| compound | symmetry | system | theory | remark | result | lab value |
|---|---|---|---|---|---|---|
| WTaO4 (tungsten tantalum oxide) | P-421m, no. 113 | N_O (next to 2 Ta and 1 W), 1/16 substitution | DFT-r2SCAN | - | ΔE_sub 2.97 eV | - |
| TiP-type ZrAs | P63/mmc | - | DFT (LDA) | - | D(E) averaged from about 0.4 eV below to about 0.4 eV above E_F 0.366 states/eV per atom | - |
| OsPt4 | R-3m | (10-11) surface, 4.8 Å film | DFT-PBEsol | - | D(E) averaged from about 0.2 eV below to about 0.2 eV above E_F 1.286 states/eV per atom | - |
| SiGe | P-3m1 | neutral Ge vacancy (next to 1 Ge and 3 Si), under -1.2% of biaxial strain in the (0001) plane, 32-atom cell | optB88-vdW | doubtful | total spin moment m_s of the cell 0.148 μB; highest spin magnetic moment among all atomic sites 0.009 μB | - |
| Hf3ZrS4Se4 | P3m1, no. 156 | ultrathin sheet, layer count 2 | DFT-PBE | - | ionization potential (IP) 5.70 eV | - |
| VTaNbC3 (vanadium tantalum niobium carbide) | P3m1, no. 156 | Mo_V, 1/4 substitution | optB88-vdW | - | D(E) averaged from about 0.4 eV below to about 0.4 eV above E_F 0.407 states/eV per atom | - |
| Nb2CS2 | R-3m | sheet, 2 layers | rev-vdW-DF2 | - | D(E) averaged from about 0.2 eV below to about 0.2 eV above E_F 0.317 states/eV per atom | - |
| L12 Fe3Pd | Pm-3m | (111) surface, 4.3 Å film | DFT-r2SCAN | - | total magnetic moment per atom 2.43 μB/atom | - |
| 4H-ZnS | P63mc | P substituting for S (site 2 of 2), 1 in 16 | DFT (LDA) | - | ΔE_sub 2.46 eV | - |
| Cs4BiNbBr9Cl3 | Cm, no. 8 | - | HSE06@PBE | - | calculated VBM–CBM gap 1.65 eV | - |
| ZrO2 (zirconium oxide) | - | (001) slab, thickness t ≈ 8 Å | DFT (LDA) | - | electron affinity χ 2.52 eV | - |
| Au-Bi compound Au3Bi | Pmmn, no. 59 | (100) surface plane, 9.3 Å thick film | DFT-PBE | - | D(E) averaged from about 0.2 eV below to about 0.2 eV above E_F 0.377 states/eV per atom | - |
| Lu2CdS4 | I41/amd | neutral S vacancy, 28-atom cell, from the pure elements | PET-MAD-S 1.6 (machine-learned potential) | - | formation enthalpy 3.85 eV | - |
| β-molybdenum(IV) telluride | - | ultrathin sheet, layer count 2 | PBE+D3(BJ) | - | cleavage energy 0.62 J/m² | - |
| ordered Cs0.5K0.5F | P4/mmm, no. 123 | (110) surface plane, 8.6 Å thick film | r2SCAN+D3(BJ) | - | ionization potential (IP) 5.53 eV | - |
| Mg3H4O5 | P-3m1, no. 164 | Sb_Mg (site 1 of 2), 1/12 substitution | HSE06@PBE | - | calculated largest spacing between adjacent energy levels near the Fermi level 1.316 eV; calculated highest occupied to lowest unoccupied eigenvalue gap 1.144 eV; total spin moment m_s of the cell 1 μB; highest spin magnetic moment among all atomic sites 0.271 μB | - |
| ordered In0.5Ga0.5Sb | P3m1, no. 156 | (11-20) surface plane, 8.9 Å thick film | DFT-PBEsol | - | average nearest-neighbor distance ⟨d_NN⟩ 2.682 Å; slab thickness between the outermost nuclei 7.539 Å; smallest interatomic separation 2.616 Å | - |
| GaS (gallium monosulfide) | R-3m, no. 166 | ultrathin sheet, layer count 2 | PBE+D3(BJ) | - | ionization potential (IP) 5.90 eV | GaS (P63/mmc): ionisation energy = 6.5 eV (ultraviolet photoemission in ultrahigh vacuum) |
| 1T-SnSSe | - | ultrathin sheet, number of layers: 1 | PBE+D3(BJ) | - | reciprocal of the direction-averaged inverse hole effective mass 0.349 m_0 | - |
| cuprite (dicopper oxide) | - | V_O^{0}, O-rich environment, 24 atoms per supercell | DFT-PBE | doubtful: it includes the strain energy of another functional's geometry | formation enthalpy 1.06 eV | - |
| Ti5V3Si8 (titanium vanadium silicide) | Cmmm, no. 65 | v_Si^{0} (next to 4 Si, 6 Ti and 2 V), 32-atom host supercell | DFT-PBEsol | - | D(E) averaged from about 0.4 eV below to about 0.4 eV above E_F 0.753 states/eV per atom | - |
| CsCl-type LiAg | Pm-3m | (110) surface, 6.7 Å film | revPBE | doubtful | D(E) averaged from about 0.2 eV below to about 0.2 eV above E_F 0.302 states/eV per atom | - |
| HfSiO4 (hafnium(IV) silicate) | Pmmm, no. 47 | - | MACE-MPA-0 (machine-learned potential) | - | volume 10.5 Å^3/atom | HfSiO4 (I41/amd): volume = 10.73 Å³/atom (diffraction) |
| KO3Cl | - | (010) slab, thickness t ≈ 8 Å | DFT (LDA) | - | electron affinity χ 1.97 eV | - |
| Heusler TiFe2Sn | - | (110) surface plane, 4.2 Å thick film | DFT-PBEsol | doubtful | surface energy γ 2.12 J/m² | - |
| Ag2CeYSe4 (silver cerium yttrium selenide) | C2/m, no. 12 | (100) surface plane, 18.5 Å thick film | PBE0 | - | electron affinity χ 2.87 eV | - |
| BiSbTe3 | R3m, no. 160 | ultrathin sheet, layer count 2 | DFT (LDA) | - | m_e* 0.08 m_0 | - |
| InGaS2 | R3m | sheet, 1 layer | PBE+D3(BJ) | - | m_e* 0.22 m_0 | - |
| YScIn2N4 (yttrium scandium indium nitride) | Pm, no. 6 | C_N (site 5 of 8), x_C = 6.25% | DFT-HSE06 | - | calculated largest spacing between adjacent energy levels near the Fermi level 1.268 eV; calculated highest occupied to lowest unoccupied eigenvalue gap 0.000 eV; total spin moment m_s of the cell 1 μB; highest spin magnetic moment among all atomic sites 0.282 μB | - |
| wurtzite cadmium(II) selenide | P63mc, no. 186 | - | PBE0@PBE | - | calculated direct band gap 2.181 eV | band gap = 1.7 eV (bulk) |
| Nb2O5 (niobia) | Pbam, no. 55 | - | DFT-PBEsol | - | m_e* 0.97 m_0 | Nb2O5 (α): electron mass = 4 m_e (oxygen-deficient, n-type, Seebeck effect) |
| AuInSn | C2/m | - | PET-OMAD-S (machine-learned potential) | - | arithmetic mean of the Voigt and Reuss shear moduli 11.76 GPa; E_VRH 33.20 GPa | - |